Calculated properties

monoclinic MgCu6O7 (space group C2/m, monoclinic) | r²SCAN | magnetic moment per atom: 0.27 μB/atom
tetragonal ZrGeO4 (space group I-4m2, tetragonal) | PBE | stiffness matrix element C33: 241.7 GPa | stiffness matrix element C44: 41.91 GPa | ν (Hill average): 0.352 | vL (polycrystal): 6.959 km/s | vt (polycrystal): 3.322 km/s | Debye temperature ΘD from the average sound velocity: 475.1 K
orthorhombic CaPtGa (space group Pnma, orthorhombic), +2% uniaxial strain along [100] | PET-OMat-S (machine-learned potential) | volume: 20.6 Å3/atom [expt.: unstrained CaPtGa (Pnma): volume 20.14 Å³/atom (diffraction)]
B2 MnPd (space group Pm-3m), +1% biaxial strain in the (001) plane | SevenNet-l3i5 (machine-learned potential) | ΔE vs. the undeformed cell: 0.077 meV per atom | avg. in-plane stress (+ = tension): 0.130 GPa
HfGe2SiO8 (space group C2/m) | LDA | D_calc: 7.024 g/cc | ⟨dNN⟩: 1.831 Å | a-axis length: 8.697 Å | lattice parameter b: 5.877 Å | unit cell dimension c: 4.441 Å | interaxial angle β in the conventional cell: 91.69 degrees
Sr2LaRuO6 (space group R-3) | r²SCAN (remark: not the ground state) | volume: 14.8 Å3/atom
Ti2CoSi (space group F-43m) | LDA (VWN) | magnetic moment per atom: 0.75 μB/atom
cubic TlSrWNbO6 (space group F-43m, cubic) | TPSS | calculated band-gap energy: 0.00 eV
hcp Ni (space group P63/mmc) | PBE (remark: doubtful) | average Fermi velocity: 1.921 10⁵ m/s
epsilon-InSe, +1.5% biaxial strain in the (0001) plane | HSE03 | calculated band-gap energy: 0.60 eV [expt.: unstrained InSe (P-6m2): band gap 1.31 eV (4 K, near-band-edge photoluminescence peak)]
monoclinic La5ScO9 (space group Cm, monoclinic) | PBEsol | volume: 15.5 Å3/atom
antifluorite Na2Te | PET-OMat-S (machine-learned potential) | volume: 32.9 Å3/atom [expt.: volume 32.60 Å³/atom (diffraction)]
orthorhombic Cd3SeTe2 (space group Imm2, orthorhombic), +0.75% biaxial strain in the (001) plane | PBE | volume: 34.4 Å3/atom
cubic Li6MgCl8 (space group Fm-3m, cubic) | LDA | ΔEf: -2.04 eV/atom
cubic AgAl5S8 (space group F-43m, cubic) | PBE (remark: without LO-TO splitting) | highest optical phonon frequency at Γ: 455 1/cm
Hf2Ti2S7Se (space group Cm) | PET-MAD-S 1.6 (machine-learned potential) | ΔEf: -1.64 eV/atom
rhombohedral CrNbCSi (space group R3m, rhombohedral) | vdW-DF-cx | calculated band-gap energy: 0.00 eV
cubic CsKTeCl6 (space group F-43m, cubic), +2% uniaxial strain along [110] | PBE (remark: doubtful) | ⟨dNN⟩: 2.815 Å | average transverse strain: -0.508 %
wurtzite GaP (space group P6_3mc, hexagonal), +1% uniaxial strain along [11-20], other dimensions held | PBE | calculated band-gap energy: 1.29 eV [expt.: GaP (wurtzite, P63mc): band gap 2.13 eV (nanostructure, 4 K)]
Ba2PbSnO6 (space group Fm-3m) | LDA | ΔEf: -2.30 eV/atom
cubic V4FeS8 (space group F-43m, cubic) | SevenNet-0 (machine-learned potential) | Voigt–Reuss–Hill shear modulus: 33.69 GPa | Young's modulus E in the Hill approximation: 87.68 GPa | stiffness matrix element C11: 117.3 GPa | stiffness matrix element C12: 51.68 GPa | stiffness matrix element C44: 34.29 GPa | ν (Hill average): 0.301
Ge4SSe3 (space group Pm), +3.6% biaxial strain in the (001) plane | rev-vdW-DF2 | volume: 24.1 Å3/atom
Ga2Al2N3Sb (space group P3m1) | PBE | D_calc: 4.802 g/cc | ⟨dNN⟩: 2.040 Å | a-axis length: 3.153 Å | unit cell dimension c: 14.35 Å | average distance from the Sb site to its 4 nearest neighbors: 3.059 Å
orthorhombic YbScSi2 (space group Amm2, orthorhombic), +1.5% biaxial strain in the (100) plane | SCAN | density of states within about 0.2 eV of the Fermi energy: 0.534 states/eV per atom | average Fermi velocity: 3.676 10⁵ m/s
rutile-type NiF2, +2.4% biaxial strain in the (001) plane, other dimensions held | PBEsol | magnetic moment per atom: 0.00 μB/atom
orthorhombic ordered Sn0.5Ge0.5S0.5Se0.5 (space group Pmn2_1, orthorhombic) | HSE06@PBE | calculated band-gap energy: 1.27 eV
CuF2, freestanding sheet, on the lattice of AgF2 | PBEsol | valence band maximum below the vacuum level: 7.75 eV
trigonal Rb2IrF6 (space group P-3m1, trigonal) | vdW-DF-C09 (remark: doubtful: it includes the strain energy of another functional's geometry) | ΔEf: -2.42 eV/atom
SrBr2 (space group P42/mnm) | AM05 (remark: without LO-TO splitting) | highest optical phonon frequency at Γ: 139 1/cm
tetragonal CaHf2W2S6 (space group P4/mmm, tetragonal) | PBEsol | ΔEf: -0.98 eV/atom
TiPtNi2Si4 (space group Pm), +1.5% uniaxial strain along [001] | PBE | density of states within about 0.2 eV of the Fermi energy: 0.494 states/eV per atom
trigonal ordered ReSSe0.5Te0.5 (space group P3m1, trigonal) | PBE | density of states within about 0.2 eV of the Fermi energy: 0.798 states/eV per atom